Simulation summary

At the DFT-r2SCAN level, La2OTe2 [Ibam, orthorhombic] shows a r2SCAN full-QHA average linear CTE at 300 K of 16.0 ×10⁻⁶ K⁻¹ and a fraction of the positive contribution to thermal expansion canceled by modes with negative Grüneisen parameters at 300 K (r2SCAN) of 0.00 %.

At the DFT-r2SCAN level, GaAl4P5 [Cmc21, orthorhombic] shows a total magnetic moment per atom of 0.00 μB/atom.

At the DFT-r2SCAN level, Mg4Be6O(PO4)6 [P23, cubic] shows a volume per atom of 12.1 A^3/atom.

According to r2SCAN+rVV10, β-SnSe has a volume per atom of 26.4 A^3/atom. Measurements on SnSe (Fm-3m) find a volume of 27.27 Å³/atom (diffraction).

At the r2SCAN+rVV10 level, Cs2MgSnSe2S2 [P-421m] shows a ΔE_f of -1.21 eV atom⁻¹.

At the DFT-HSE06 level, Sr3SnSe4 [Cmmm, orthorhombic] shows a calculated E_g of 2.45 eV.

At the r2SCAN+rVV10 level, Na3C7H2 [P321] shows a crystal density of 2.03 g/cm3, an energy relative to competing phases of 50 meV atom⁻¹, a cohesive energy of 5.22 eV atom⁻¹ and a density of states at the Fermi energy of 0.13 per eV per atom.

According to r2SCAN+rVV10, Li3TaTe4 [P-43m, cubic] has a bulk modulus B_0 of 9 GPa.